Within DFT (PBEsol), Zn₅Al₂S₈ in I4̄m2 is found to have an average volume per atom of 19.6 Å^3/atom.
Within PET-MAD-S 1.6 (machine-learned potential), Sr₂GeO₄ in I4/mmm (+1% biaxial strain in the (001) plane) is found to have an average volume per atom of 13.2 Å^3/atom.
Within PET-MAD-S 1.6 (machine-learned potential), Ti₄InGeC₂ in P6̄m2 is found to have an average volume per atom of 14.2 Å^3/atom.
Within optB88-vdW, Nb in Fddd (at 6 GPa) is found to have an average volume per atom of 17.8 Å^3/atom. In experiments on Nb (Im-3m) at ambient pressure, the volume is 17.98 Å³/atom (diffraction).
Ra₂AsI in R3̄m (-3% uniaxial strain along [11-20]) was studied in rev-vdW-DF2, where its average volume per atom equals 44.4 Å^3/atom.
Li₂BaSbP in I4mm was studied in r2SCAN meta-GGA, where its average volume per atom equals 23.5 Å^3/atom.
Within PET-MAD-S 1.6+D3(BJ) (machine-learned potential), As₂S₂Se in R3̄m is found to have an average volume per atom of 21.1 Å^3/atom.
Within HSE06 hybrid DFT, K₂Li₂ThO₄ in C2/m is found to have an average volume per atom of 16.1 Å^3/atom.
Ba₃PtO₄ in I4/mmm was studied in DFT-LDA, where its average volume per atom equals 17.3 Å^3/atom.
Within DFT (PBEsol), NaGeSb in P63mc (+2% biaxial strain in the (0001) plane) is found to have an average volume per atom of 28.0 Å^3/atom.
Within Stillinger-Weber (force field), HgZn₃S₂Te₂ in P3m1 is found to have an average volume per atom of 25.1 Å^3/atom.
Cs₃ClBr₂ in P3̄m1 was studied in HSE06 hybrid DFT, where its average volume per atom equals 47.6 Å^3/atom.
Within HSE06 hybrid DFT, Na2LiP in P63/mmc is found to have an average volume per atom of 20.0 Å^3/atom.
AgAu2Al in P63/mmc was studied in DFT (PBEsol), where its average volume per atom equals 17.5 Å^3/atom.
Within AM05+U, ZnSiO₃ in Amm2 is found to have an average volume per atom of 12.7 Å^3/atom. When ZnSiO3 (C2/c) is measured, the volume is 11.05 Å³/atom (diffraction).
BN in P6̄m2 was studied in r2SCAN+rVV10, where its average volume per atom equals 8.8 Å^3/atom. When BN (F-43m) is measured, the volume is 5.91 Å³/atom (diffraction).
CsBeBrCl2 in Cc was studied in PET-OMat-S (machine-learned potential), where its average volume per atom equals 34.5 Å^3/atom.
Within rev-vdW-DF2, YVO4 in I41/amd (at 1.5 GPa) is found to have an average volume per atom of 13.2 Å^3/atom. Experimentally, YVO4 (I41/amd) at ambient pressure has a volume of 13.28 Å³/atom (diffraction).
Within SevenNet-l3i5 (machine-learned potential), YCuSn in P6₃mc is found to have an average volume per atom of 21.8 Å^3/atom.
orthorhombic perovskite BaTiO₃ was studied in r2SCAN meta-GGA, where its average volume per atom equals 13.0 Å^3/atom. In the lab, BaTiO3 (Amm2) shows a volume of 12.85 Å³/atom (diffraction).
τ-MnAl in P4/mmm was studied in HISS (remark: doubtful), where its average volume per atom equals 16.4 Å^3/atom.
Within DFT (PBEsol), Sr₃SeTe₂ in C2/m is found to have an average volume per atom of 33.8 Å^3/atom.
Within GFN1-xTB (tight binding), ramsdellite TiO2 in Pnma is found to have an average volume per atom of 9.8 Å^3/atom. In the lab, TiO2 (Pnma) shows a volume of 11.43 Å³/atom (diffraction).
Cd₄HgSSe₄ in R3m was studied in HSE06 hybrid DFT, where its average volume per atom equals 28.4 Å^3/atom.